Simulation summary

| formula | symmetry | case | functional | remark | calculated smallest valence-to-conduction band gap at the same k-point [eV] | experiment |
|---|---|---|---|---|---|---|
| β-SiC | - | +1.5% strain applied along the [110] axis | DFT-r2SCAN | - | 4.946 | unstrained SiC (cubic, F-43m): smallest direct gap = 6.0 eV (300 K) |
| ordered Sc0.6In0.4N | R-3m | +1.5% biaxial (0001) strain at constant perpendicular cell length | PBE+rVV10L | - | 1.917 | - |
| TaNb2SbO10 | Pm | - | DFT-HSE06 | - | 3.665 | - |
| vaterite CaCO3 (Ama2 model) | - | 2.5 GPa | HSE06@PBE | - | 7.110 | - |
| Zr3Si3N8 | R3 | +1.2% biaxial strain in the (0001) plane | DFT-r2SCAN | - | 2.837 | - |
| SrTiO3 | P4mm | - | PBE+U | - | 2.617 | SrTiO3 (cubic perovskite): smallest direct gap = 3.75 eV (Γ-Γ) |
| Al2InN3 | P-3m1 | biaxial ε∥ = +1%, (0001) plane | HSE06@PBE | - | 3.682 | - |
| SnSi3O8 | C2/m | +1% biaxial strain in the (100) plane, other dimensions held | HSE06@PBE | - | 5.166 | - |
| ordered Cd0.625Zn0.375Te | Cm | - | HSE06@PBE | - | 1.379 | - |
| ordered Sn0.5Ge0.5Te | R3m | - | DFT-PBEsol | - | 0.339 | - |
| LaGaTe3 | P3m1 | - | GW (G0W0@PBE) | - | 0.576 | - |
| GaHO2 | - | ultrathin sheet, lattice fixed to that of AuHO2 | HSEsol | - | 3.842 | - |
| BaSrTi2O6 | Amm2 | +3% biaxial strain in the (001) plane | DFT-HSE06 | - | 3.715 | BaSrTi2O6 (alloy, Pm-3m): smallest direct gap = 3.96 eV (film, optical transmittance) |
| ordered Ga0.25Al0.75As | Pm | - | TASK | - | 2.113 | Ga0.25Al0.75As (alloy, F-43m): smallest direct gap = 2.42 eV (300 K, Schottky barrier photoresponse) |
| B2CSe | P3m1 | lattice fixed to that of B2CS | DFT-PBE | doubtful: the gap is so narrow that the bands may be crossed or inverted | 2.827 | - |
| hexagonal CdS | - | biaxial ε∥ = +0.8%, (0001) plane | DFT-PBE | - | 1.099 | unstrained CdS (wurtzite, P63mc): band gap = 2.42 eV (at Γ) |
| ScB3N4 | Imm2 | 3 GPa | optB86b-vdW | - | 1.200 | - |
| ordered Cd0.25Zn0.75O | C2/m | - | DFT-PBEsol | - | 0.594 | Cd0.25Zn0.75O (alloy, P63mc): band gap = 2.46 eV (film, near-band-edge luminescence) |
| Ca2NH | P-3m1 | lattice fixed to that of Ca2NF | GW (G0W0@PBE) | - | 2.634 | - |
| BaSnHf2O6 | P4/mmm | at 2 GPa | DFT-PBE | - | 3.192 | - |
| Ba2BiTaO6 | Fm-3m | - | HSE06@PBE | - | 3.746 | Ba2BiTaO6 (R-3): band gap = 3.2 eV (film, 40 nm, optical absorption) |
| TiSi2O6 | C2 | 5 GPa | optB88-vdW | - | 4.444 | - |
| Zn7S6Se | Imm2 | -1.5% biaxial strain in the (001) plane, other dimensions held | DFT (LDA) | - | 2.180 | - |
| C5Si | P3m1 | biaxial ε∥ = +1.5%, (0001) plane | PBE0 | - | 5.204 | - |
| cubic GeTe | - | - | DFT-HSE06 | - | 0.322 | - |
| AlSb | - | +0.8% strain applied along the [110] axis | PBE0 | - | 2.724 | unstrained AlSb (F-43m): smallest direct gap = 2.3 eV |
| PbZnSSe | R3m | - | DFT (LDA) | - | 1.516 | - |
| GaAlBN3 | P3m1 | - | DFT-PBEsol | - | 3.021 | - |
| MgYGaSnN4 | Pm | - | PBE0 | - | 2.757 | - |
| Ba2ZrTiO6 | Fm-3m | - | RPBE | - | 2.470 | - |
| ordered MoSe1.5Te0.5 | P3m1 | -1.2% strain applied along the [11-20] axis | DFT-HSE06 | - | 1.589 | MoSe1.5Te0.5 (alloy, P63/mmc): optical gap = 1.42 eV (1 layer, photoluminescence peak) |
| monoclinic HfO2 | P21/c | - | PW91 | - | 4.049 | smallest direct gap = 5.61 eV (monoclinic, powder, 300 K, diffuse reflectance) |